Calculated properties

[optB88-vdW] orthorhombic BaHgSe2 (space group Pmc21, no. 26): formation energy = -1.21 eV/atom
[BLYP] α-quartz-type GaAsO4 (space group P3121): formation energy = -1.46 eV/atom [observed: formation enthalpy -1.739 eV/atom (298 K)]
[HSE06] monoclinic Ga4SnSe7 (space group Pc, no. 7): formation energy = -0.68 eV/atom
[B3LYP] USi3 (space group Pm-3m): formation energy = -0.16 eV/atom [observed: formation enthalpy -130.6 kJ/mol, or -0.3384 eV/atom (298 K)]
[MS2] MnBr2 (space group P-3m1): formation energy = -0.97 eV/atom [observed: formation enthalpy -379 kJ/mol (trigonal, 298 K)]
[r2SCAN0] thenardite-type cadmium orthosilicate: formation energy = -2.11 eV/atom
[LAK] CsTmZnTe3 (space group Cmcm): formation energy = -1.22 eV/atom
[revPBE] alpha-tin selenide: formation energy = -0.39 eV/atom [observed: formation enthalpy -0.46 eV/atom (298.15 K)]
[r2SCANh] PtTe (space group R-3m): formation energy = -0.42 eV/atom
[vdW-DF-cx] orthorhombic LaNi (space group Cmcm, no. 63): formation energy = -0.32 eV/atom [observed: formation enthalpy -49.6 kJ/mol (CrB type)]
[r2SCAN+D3] Fe3Al (space group Fm-3m): formation energy = -0.15 eV/atom [observed: formation enthalpy -78 kJ/mol (assessed experimental data)]
[r²SCAN] C15 LuFe2 (space group Fd-3m, no. 227): formation energy = -0.06 eV/atom